First-principles data

* magnesium indium sulfide (MgIn2S4) (Pnma): r2SCAN+rVV10 formation energy -1.0 eV atom⁻¹
* TcMn15N16 (Im-3m): r²SCAN formation energy -0.5 eV atom⁻¹
* Ge2TeSe (R3m): HSEsol formation energy -0.1 eV atom⁻¹
* VMoC (P21/c): r²SCAN formation energy -0.4 eV atom⁻¹
* Al7LiO2N6 (P2/m): r²SCAN formation energy -1.9 eV atom⁻¹
* UCoSrBaO6 (P4_2/n): r2SCAN+U formation energy -2.9 eV atom⁻¹
* sodalite-type Mg4P6N12S: r²SCAN formation energy -1.0 eV atom⁻¹
* TaAl2CuN4 (P-3m1): r²SCAN formation energy -1.1 eV atom⁻¹
* CuSi17As3 (Pm), non-spin-polarized: r²SCAN formation energy 0.0 eV atom⁻¹
* Ir3Sr2O9 (Cmcm): SCAN formation energy -1.6 eV atom⁻¹
* Na7AgSi4O12 (P1): r²SCAN formation energy -2.4 eV atom⁻¹
* In2GaAlAs4 (I-4): r2SCAN+rVV10 formation energy -0.4 eV atom⁻¹
* AlNdSrGeO6 (I-4): r²SCAN formation energy -3.0 eV atom⁻¹
* WSb2O6 (P2_1): r2SCANh formation energy -1.8 eV atom⁻¹
* Pr7O8Te2 (R-3m): r2SCAN+D4 formation energy -3.2 eV atom⁻¹
* cobalt arsenide (CoAs) (P6_3/mmc): r²SCAN formation energy -0.2 eV atom⁻¹; vs experimental value: CoAs (CoP type, Pnma): formation enthalpy = -13.6 kcal/mol, or -0.295 eV/atom (298 K)
* ZrZnGa2 (P42/mmc): r²SCAN formation energy -0.5 eV atom⁻¹
* W23OsN48 (C222): r2SCANh formation energy -0.2 eV atom⁻¹
* Zn2RuCl6 (C2/m): r2SCAN+rVV10 formation energy -1.2 eV atom⁻¹
* Rh5La6 (Pnnm): r²SCAN formation energy -0.8 eV atom⁻¹
* ZnSbO3F (Cm): r2SCAN+rVV10 formation energy -1.9 eV atom⁻¹
* InNi (C2/m): r²SCAN formation energy -0.2 eV atom⁻¹; vs experimental value: InNi (P6/mmm): formation enthalpy = -47.35 kJ/mol (298.15 K, experimental value quoted from Schmid)
* PtAgO3 (Cmmm): r²SCAN formation energy -0.5 eV atom⁻¹
* Al6Mg16Cu7Tl3Se32 (P-42m): r2SCANh formation energy -1.1 eV atom⁻¹
* La4Si2PO8Cl (P2_1/m): r²SCAN formation energy -3.3 eV atom⁻¹
* Sn3Ir8Ti13O4 (R-3m): r²SCAN formation energy -1.3 eV atom⁻¹
* Ni24Mg11SrO36 (Cmmm): r2SCAN+U formation energy -1.8 eV atom⁻¹
* calcium titanate (CaTiO3) (R-3): r2SCAN+U formation energy -3.4 eV atom⁻¹; vs experimental value: CaTiO3 (Pnma): formation enthalpy = -1660.6 kJ/mol (298 K)
* Zr7La8SrN16 (P-1): r²SCAN formation energy -1.7 eV atom⁻¹
* Pt12MgTm3 (P4/mmm): r²SCAN formation energy -1.0 eV atom⁻¹
* Ta3TiLiN5 (Cmcm): r²SCAN formation energy -1.5 eV atom⁻¹
* MgTm6Sb2 (P-62m): r²SCAN formation energy -0.6 eV atom⁻¹